DFT results

Task: estimate the DFT (r2SCAN) result for NaOsO3 in R-3 (no spin).
Answer: volume 12 Å³/atom

Task: estimate the DFT (r2SCAN) result for Gd3AuAl5 in P-62m.
Answer: volume 21 Å³/atom

Q: What does DFT (r2SCAN) give for Co3S4 in P-3m1?
A: The volume is 17 Å³/atom.
As measured, Co3S4 (Fd-3m) has a volume of 14.91 Å³/atom (diffraction).

Task: estimate the r2SCAN+U result for MnPtF8 in C2.
Answer: volume 12 Å³/atom